Computed values

Calculations on moissanite-6H (silicon carbide) (started as P63mc) with DFT-PBEsol yield a formation energy of -0.3 eV/atom. In experiments on it, the formation enthalpy is -65.2 kJ/mol (6H, 298 K).

Calculations on hexagonal barium disilicide (BaSi2) [#191] (at 1 GPa) with DFT-PBEsol yield a lattice constant a of 4.072 Å, a lattice constant c of 4.961 Å, a density of 4.510 g/cm³, a mean distance to the nearest neighbour of 2.707 Å, a shortest distance from Si to its first shell of neighbours of 2.351 Å and a longest distance from Si to its first shell of neighbours of 2.351 Å. In experiments on BaSi2 (P6/mmm) at ambient pressure, a = 4.39, c = 4.83 Å (diffraction). In experiments on BaSi2 (orthorhombic BaSi2 type, Pnma) at ambient pressure, the density is 3.68 g/cm³.

Calculations on a two-dimensional structure of GeBi2Te4 (-1% uniaxial strain along a shortest lattice vector) with hybrid DFT (HSE06) yield a calculated band gap of 1.4 eV.

Calculations on ZrMoPd6 [Pmm2] with SevenNet-l3i5 (machine-learned potential) yield a bulk modulus of 177 GPa.

Calculations on cubic potassium hexachlorostannate(IV) [#225] (+1% uniaxial strain along [111]) with DFT (r2SCAN) yield a calculated band gap of 3.0 eV.

Calculations on trigonal InAl5N5Sb [#156] with rVV10 yield a lattice constant a of 3.200 Å, a lattice constant c of 19.42 Å, a density of 4.257 g/cm³ and a mean distance to the nearest neighbour of 2.001 Å.

Calculations on Ti2MoWCN [Imm2] with DFT (LDA) yield a density of states within about 0.2 eV of the Fermi level of 0.820 states/eV per atom.

Calculations on m-Ni4B3 (-2% biaxial strain in the (001) plane) with DFT (LDA) yield a volume of 8 Å³/atom. Measurements on unstrained Ni4B3 (C2/c) find a volume of 8.52 Å³/atom (diffraction).

Calculations on orthorhombic WGeSi [#38] with DFT-PBE yield a formation energy of -0.1 eV/atom.

Calculations on orthorhombic ordered Ga0.25Al0.75Sb [#25] (at 2 GPa) with DFT (LDA) yield a volume of 26 Å³/atom.

With HSE06@PBE, we obtain for cubic magnesia (MgO) [#223] a calculated smallest direct gap of 4.577 eV. Experiment gives MgO (rock salt, Fm-3m) a band gap of 7.7 eV.

Calculations on 2H-tungsten diselenide (-3.6% biaxial strain in the (0001) plane, other dimensions held) with PET-OMat-S+D3(BJ) (machine-learned potential) yield an energy relative to the unstrained cell of 40.31 meV/atom and a mean in-plane stress, positive in tension of -9.647 GPa.